## Be₅Fe₇Si₇ in I4mm
DFT (r2SCAN) results
formation energy from the elements: -0.25 eV per atom

## Ba₃Se₂Cl₂ in R3̄m
DFT (r2SCAN) results
r2SCAN high-frequency relative permittivity: 3.87

## AuRb in Pm3̄m, compare: elements
DFT (PBEsol) results
V0 (PBEsol): 32.56 Å³ per atom
formation energy calculated with the PBEsol functional: -0.102 eV per atom
measured: volume = 34.41 Å³/atom (293 K, diffraction)

## MnMgSi in P4/nmm
DFT (r2SCAN) results
crystallographic density Dx: 3.14 g/cc
E_hull (compound itself excluded from the hull): 154 meV per atom
cohesive energy of the solid: 3.33 eV per atom
Fermi-level density of states: 0.04 per eV per atom